Computed values

- Mo4Te3 in R-3m, under biaxial strain of +1.6% in the (0001) plane, other dimensions fixed: PET-OMAD-S (machine-learned potential) strain energy 7.663 meV per atom, mean in-plane stress (negative in compression) 3.918 GPa
- PrBiTe2Cl2 in P4mm: MACE-MPA-0+D3(BJ) (machine-learned potential) (remark: without LO-TO splitting) top zone-centre optical mode 252 cm⁻¹
- ordered Mg0.5Hg0.25Zn0.25Te in R3m: MACE-MPA-0 (machine-learned potential) atomic volume 33.9 Å³/atom
- ordered K0.5Li0.5Ta0.5Nb0.5O3 in C2: PBE (remark: doubtful) direction-averaged hole mass m_h (harmonic mean) 1.753 m_0
- ordered Hf0.5Ti0.5S2 in P21/m: PBEsol enthalpy of formation -1.41 eV/atom
- Zn4SeO7 in F-43m, fixed Zn4TeO7 cell: LDA aggregate compressional wave velocity V_P 5.752 km s⁻¹, polycrystalline shear wave velocity 2.805 km s⁻¹, θ_D^el 401.3 K
- tetragonal perovskite PbTiO3, +0.75% axial strain in the [110] direction: PBE atomic volume 14.0 Å³/atom [measured: unstrained PbTiO3 (P4mm): volume 12.66 Å³/atom (90 K, diffraction)]
- spinel CdIn2O4 in Fd-3m: HSEsol theoretical minimum direct band gap 2.319 eV
- SbBN2 in Amm2: MACE-MPA-0 (machine-learned potential) (remark: doubtful: it includes the strain energy of another functional's geometry) enthalpy of formation 0.22 eV/atom
- ordered PbS0.2Se0.8 in Immm: r2SCAN lattice parameter along the a axis 4.338 Å, lattice parameter b 6.143 Å, c-axis length 21.70 Å, volumetric mass density 7.947 g/cm^3, mean nearest-neighbor separation 3.051 Å, shortest S–neighbor distance in the first coordination shell 3.005 Å
- MgGeO2 in P4mm, pressure: 3 GPa: rev-vdW-DF2 atomic volume 13.1 Å³/atom
- Rb2AgInBr6 in Fm-3m: PET-OMAD-S (machine-learned potential) atomic volume 32.0 Å³/atom
- B1 LiBr: PBE static dielectric constant ε_0 17.2 [measured: static permittivity 12.8 (NaCl structure, 200 K)]
- 2H-SiC, biaxially strained by +0.5% in the (0001) plane: PBE static dielectric constant ε_0 10.6 [measured: unstrained SiC (α, P63mc): static permittivity 9.7 (static (0 Hz))]
- ordered AlSe0.75S0.25 in P3m1: PBEsol+D3 atomic volume 23.3 Å³/atom
- CdAl2Te4 in Fd-3m: PBEsol+D3(BJ) (remark: doubtful: it includes the strain energy of another functional's geometry) enthalpy of formation -0.28 eV/atom
- rock-salt ZrN: BLYP atomic volume 12.6 Å³/atom [measured: volume 11.99 Å³/atom (diffraction)]
- PtCuAl4 in P4/mmm: PET-MAD-S 1.6 (machine-learned potential) elastic tensor component C44 47.10 GPa
- ordered In1.5Al0.5NAs in Cmm2: SCAN N(E) within ~0.2 eV of E_F 0.125 states/eV per atom
- ScGaAl2N4 in P-42m: SevenNet-l3i5 (machine-learned potential) shear modulus (VRH average) 73.79 GPa, Young's modulus (Voigt–Reuss–Hill average) 191.6 GPa, elastic tensor component C11 217.4 GPa, elastic tensor component C12 129.3 GPa, elastic tensor component C13 128.7 GPa, elastic tensor component C33 218.6 GPa
- CoNi2GeAl2 in P4mm, -2.4% uniaxial strain along [110]: PET-OMat-S (machine-learned potential) atomic volume 12.1 Å³/atom
- CrFe3 in C2/m: PBE theoretical energy band gap 0.00 eV
- AlIn3O6 in R-3: r2SCAN lattice parameter along the a axis 5.304 Å, c-axis length 28.84 Å, volumetric mass density 6.628 g/cm^3, mean nearest-neighbor separation 2.031 Å
- HfTi2Ni3Sn3 in Imm2, -0.8% uniaxial strain along [001]: SevenNet-0+D3(BJ) (machine-learned potential) strain energy 0.506 meV per atom, longitudinal stress in uniaxial tension (+) or compression (−) -1.141 GPa